First-principles data

In experiments on F5 Na1 Te1 (Pnma), the volume is 15.44 Å³/atom (diffraction). F5 Na1 Te1 [Pnma, no. 62] was studied in r²SCAN+rVV10, where its mean atomic volume equals 15 Å3/atom.
In the lab, Li1 Rb1 S1 (P4/nmm) shows a volume of 23.67 Å³/atom (diffraction). Li1 Rb1 S1 [P4/nmm, no. 129] was studied in r2SCAN, where its mean atomic volume equals 24 Å3/atom.
Within r2SCAN, Bi1 S1 Sc2 [R-3m, no. 166] is found to have a mean atomic volume of 22 Å3/atom.
As measured, Au1 Cs1 Te1 (Pmma) has a volume of 39.55 Å³/atom (diffraction). Within r²SCAN+rVV10, Au1 Cs1 Te1 [Pmma, no. 51] is found to have a mean atomic volume of 39 Å3/atom.
HgThN [P4/nmm] was studied in r2SCAN, where its mean atomic volume equals 22 Å3/atom.
Mg2NiO3 [C2/m] was studied in r²SCAN+U+rVV10, where its mean atomic volume equals 9 Å3/atom.
Within r²SCAN+U+rVV10, Mn3 Ni2 O8 [C2/m, no. 12] is found to have a mean atomic volume of 10 Å3/atom.
Ag2 Cd1 S4 Si1 [Pmn2_1, no. 31] was studied in HSE06, where its mean atomic volume equals 23 Å3/atom.
Nb1 Te5 [Cmcm, no. 63] was studied in r2SCAN, where its mean atomic volume equals 35 Å3/atom.
Within r2SCAN, Cu1 In1 S1 Se1 [I2_12_12_1, no. 24] is found to have a mean atomic volume of 23 Å3/atom.
Experiment gives B1 Se3 Tl3 (P21/m) a volume of 27.18 Å³/atom (diffraction). Within r²SCAN+rVV10, B1 Se3 Tl3 [P2_1/m, no. 11] (without spin polarization) is found to have a mean atomic volume of 27 Å3/atom.
When O2 Si1 (C2/m) is measured, the volume is 19.52 Å³/atom (340 K, diffraction). Within r²SCAN+rVV10, O2 Si1 [C2/m, no. 12] is found to have a mean atomic volume of 19 Å3/atom.